1. SnSrS$_{3}$ in Pnma: r²SCAN+rVV10 mean atomic volume 22.6 Å3/atom
2. La6Ir2Cu in P-31m: DFT-r2SCAN mean atomic volume 34.2 Å3/atom
3. ScAg$_{8}$La$_{7}$O$_{16}$ in R-3m: B3LYP mean atomic volume 19.3 Å3/atom
4. TaOs3 in Pm-3m: DFT-r2SCAN mean atomic volume 14.9 Å3/atom
5. Nb$_{5}$Se$_{2}$S$_{2}$ in C2/m: r²SCAN+rVV10 mean atomic volume 17.8 Å3/atom
6. KSrTa2O6 in P4/mmm: DFT-PBEsol mean atomic volume 12.8 Å3/atom
7. Ba3ZnO4 in Pnma: DFT-r2SCAN mean atomic volume 17.8 Å3/atom
8. Y$_{3}$O$_{4}$Br in Cmcm: DFT-r2SCAN mean atomic volume 17.3 Å3/atom
9. Hf2InB in P63/mmc: DFT-r2SCAN mean atomic volume 19.0 Å3/atom
10. NiMnSi in Pnma: r²SCAN+rVV10 mean atomic volume 11.9 Å3/atom
11. CaMnCl4 in P2/c: r²SCAN+U+rVV10 mean atomic volume 24.5 Å3/atom
12. RuInSr$_{2}$O$_{6}$ in P2$_{1}$/c: DFT-r2SCAN mean atomic volume 13.0 Å3/atom
13. Ti2Si3 in Fmmm: DFT-r2SCAN mean atomic volume 14.6 Å3/atom
14. CaBi2O5 in Pbca: DFT-r2SCAN mean atomic volume 15.4 Å3/atom
15. Na$_{6}$Si$_{2}$Se$_{7}$ in C2/c: DFT-r2SCAN mean atomic volume 25.6 Å3/atom; vs measured: volume 25.80 Å³/atom (diffraction)
16. SmKTe$_{2}$ in R-3m: DFT-HSE06 mean atomic volume 37.0 Å3/atom